{"compound": "L11 PtCu", "space_group": "R3̄m, No. 166", "system": "+1.6% biaxial strain in the (10-10) plane, other dimensions held", "method": "LDA", "theoretical band gap [eV]": 0.00}
{"compound": "RbTlAg2Te2", "space_group": "P-3m1", "method": "PET-MAD-S 1.6 (machine-learned potential)", "remark": "without LO-TO splitting", "highest Γ-point phonon frequency [cm-1]": 134}
{"compound": "Ba₄SbTe₂I", "space_group": "I4/mmm, No. 139", "method": "HSE06", "electron effective mass [mₑ]": 0.35}
{"compound": "CrV₂ZnN", "space_group": "P4/mmm, No. 123", "system": "on the lattice of CrFe2ZnN", "method": "PBEsol+SOC", "net magnetic moment μ [μB/atom]": 0.01}
{"compound": "ZnY2SnN4", "space_group": "I-42m", "method": "PBEsol", "formation energy from the elements [eV per atom]": -0.73}
{"compound": "Ni₂B₃", "space_group": "P6₃/mmc, No. 194", "method": "r2SCAN", "theoretical band gap [eV]": 0.00}
{"compound": "Gd₂CN₂O₂", "space_group": "P3̄m1, No. 164", "method": "mTASK", "net magnetic moment μ [μB/atom]": 2.00}
{"compound": "CuTaNbSb3", "space_group": "I212121", "method": "r2SCAN", "V/N [A^3/atom]": 19.8}
{"compound": "Ga₆Te₂Se₃S", "space_group": "P3m1, No. 156", "method": "rev-vdW-DF2", "remark": "without LO-TO splitting", "highest Γ-point phonon frequency [cm-1]": 297}
{"compound": "Mn₂AlPt", "space_group": "P4/mmm, No. 123", "method": "HSE06", "remark": "not the ground state", "N(E) within ~0.2 eV of E_F [states/eV per atom]": 0.363, "spin polarization near the Fermi level [%]": -16.64, "largest local spin magnetic moment μ_spin [μB]": 4.140}
{"compound": "Zn₆Te₅Se", "space_group": "C2/m, No. 12", "method": "SevenNet-0 (machine-learned potential)", "lowest ω_opt(Γ) (< 0 if imaginary) [cm-1]": -58.20}
{"compound": "NaCu₂VTe₄", "space_group": "P4̄2m, No. 111", "method": "SCAN", "electron effective mass [mₑ]": 1.90}
{"compound": "Mg₇S₅Se₂", "space_group": "R3̄m, No. 166", "system": "-2.4% biaxial strain in the (0001) plane, other dimensions held", "method": "PBEsol", "theoretical band gap [eV]": 1.86}
{"compound": "VRh3", "space_group": "Pm-3m", "system": "+1.6% biaxial strain in the (111) plane", "method": "M06-SX", "N(E) within ~0.2 eV of E_F [states/eV per atom]": 0.313, "Fermi-surface average of v_F [10⁵ m/s]": 8.834}
{"compound": "In₄Al₂P₅As", "space_group": "P3m1, No. 156", "method": "HSE06", "V/N [A^3/atom]": 24.3}
{"compound": "CePdAs2", "space_group": "P4/nmm", "method": "PBEsol", "lattice parameter a [Å]": 3.975, "c [Å]": 9.781, "density [g cm⁻³]": 8.518, "average distance from each atom to its closest neighbor [Å]": 2.742}
{"compound": "MnTiMoCo", "space_group": "P4mm, No. 99", "method": "RPA@PBEsol", "remark": "doubtful: it includes the strain energy of another functional's geometry", "formation energy from the elements [eV per atom]": -0.09}
{"compound": "Sr₂CuPd₃P₄", "space_group": "P4̄m2, No. 115", "method": "PET-OMat-S (machine-learned potential)", "formation energy from the elements [eV per atom]": -0.74}
{"compound": "C₁₂H₁₁Cl₃CoN₆", "space_group": "P1̄, No. 2", "method": "OFR2", "largest local spin magnetic moment μ_spin [μB]": 2.473}
{"compound": "C40 CrSi₂", "system": "+1.5% biaxial strain in the (0001) plane, other dimensions held", "method": "LDA", "theoretical smallest direct gap [eV]": 0.442, "experiment": "unstrained CrSi2 (P6222): smallest direct gap = 0.67 eV (optical absorption)"}
{"compound": "rock-salt NaCl", "space_group": "Fm-3m", "method": "PBEsol", "remark": "without LO-TO splitting", "highest Γ-point phonon frequency [cm-1]": 169, "experiment": "NaCl (Fm-3m): highest zone-centre phonon = 164 cm⁻¹ (film, far-infrared transmission)"}
{"compound": "Ge₄Se₃Te", "space_group": "Pm, No. 6", "method": "HSE06", "electron effective mass [mₑ]": 0.27}
{"compound": "BaSr₂O₃", "space_group": "Immm, No. 71", "system": "Imm2 order", "method": "HSE06", "theoretical band gap [eV]": 3.91}
{"compound": "TiWAlC", "space_group": "P6̄m2, No. 187", "system": "-0.5% uniaxial strain along [1-100]", "method": "PET-MAD-S 1.6 (machine-learned potential)", "V/N [A^3/atom]": 13.3}
{"compound": "CO₂", "space_group": "P4₂/mnm, No. 136", "system": "at 1.5 GPa", "method": "HSE06+D3", "theoretical band gap [eV]": 8.40}
{"compound": "Ti2Sn", "space_group": "P63/mmc", "system": "+2.4% shear strain between [1-100] and [0001]", "method": "r2SCAN", "remark": "doubtful: the average over energy may be far from the value at the Fermi level itself, and can even change the other way", "N(E) within ~0.2 eV of E_F [states/eV per atom]": 0.477}
{"compound": "Fe₄Co₄N", "space_group": "I4/mmm, No. 139", "method": "LDA", "net magnetic moment μ [μB/atom]": 1.72}
{"compound": "MnPd₂", "space_group": "Cmcm, No. 63", "method": "MACE-MPA-0 (machine-learned potential)", "remark": "not the ground state; without LO-TO splitting", "highest Γ-point phonon frequency [cm-1]": 210}
{"compound": "La₂STeH₂", "space_group": "P3̄m1, No. 164", "system": "+2% uniaxial strain along [1-100]", "method": "DD-RSH-CAM", "theoretical band gap [eV]": 2.58}
{"compound": "ZrPdSi", "space_group": "P6̄2m, No. 189", "method": "vdW-DF-C09", "remark": "doubtful: it includes the strain energy of another functional's geometry", "formation energy from the elements [eV per atom]": -1.00}
{"compound": "Ag₂ZnSiO₄", "space_group": "Pc, No. 7", "system": "+0.8% biaxial strain in the (001) plane", "method": "r2SCAN", "E_strained − E_unstrained [meV per atom]": 0.458, "average in-plane stress (tensile positive) [GPa]": 0.890}
{"compound": "PdPt₂AgO₆", "space_group": "Cmmm, No. 65", "method": "r2SCAN", "V/N [A^3/atom]": 11.7}